First-principles data

Ba2OTe (R-3m)
functional: PBEsol
m_h* (harmonic average over directions): 0.443 mₑ

tetragonal SrBaZr₂O₆ (P4/mmm, no. 123)
functional: PBE
remark: doubtful
m_h* (harmonic average over directions): 1.261 mₑ

W₂MoS₃Se₃, 2D sheet, in-plane strain: +2%, biaxial
functional: GFN1-xTB (tight binding)
m_h* (harmonic average over directions): 1.323 mₑ
elastic strain energy: 8.861 meV atom⁻¹
average in-plane stress σ_2D (+ tensile, − compressive): 2.222 N/m

W4S5Se3 (Cm), -1% uniaxial strain along [001]
functional: PBE+D3(BJ)
m_h* (harmonic average over directions): 0.727 mₑ
elastic strain energy: 1.345 meV atom⁻¹
tension-positive uniaxial stress: -2.287 GPa

CuBS2 (I-42d), +1.2% biaxial strain in the (001) plane
functional: GLLB-SC
m_h* (harmonic average over directions): 0.585 mₑ

zinc-blende gallium mononitride
functional: PBE
m_h* (harmonic average over directions): 0.305 mₑ
Voigt–Reuss–Hill shear modulus: 97.17 GPa
Young's modulus (Voigt–Reuss–Hill average): 247.6 GPa
C11: 258.7 GPa
C12: 144.8 GPa
C44: 138.9 GPa
experimental value: C11 = 285 GPa (4.7 K, picosecond acoustics); GaN (F-43m): Young's modulus = 293 GPa (film, Berkovich nanoindentation), C12 = 149 GPa (film, 515 nm, 295 K, surface Brillouin scattering), C44 = 157.7 GPa (film, 515 nm, 295 K, surface Brillouin scattering); GaN (P63mc): shear modulus = 123 GPa (isotropic average of measured elastic constants); GaN (hexagonal, P63mc): hole mass = 0.8 m_e (300 K)

orthorhombic SnGeN₂ (Ima2, no. 46), -2.25% (001) biaxial strain, out-of-plane dimension fixed
functional: GLLB-SC
m_h* (harmonic average over directions): 0.567 mₑ

Al4SnO8 (C2/m)
functional: PBE+D3(BJ)
m_h* (harmonic average over directions): 4.499 mₑ

GeSiN2O (Cm), -1.5% biaxial strain in the (001) plane
functional: GLLB-SC
remark: doubtful
m_h* (harmonic average over directions): 7.636 mₑ

cubic zinc aluminum sulfide (Fd3̄m, no. 227)
functional: WC
m_h* (harmonic average over directions): 0.602 mₑ

CsRbFCl (P4/mmm)
functional: PBEsol
remark: doubtful
m_h* (harmonic average over directions): 2.714 mₑ

AlH3 (R-3c), -1.6% biaxial strain in the (0001) plane
functional: PBE
remark: doubtful
m_h* (harmonic average over directions): 1.492 mₑ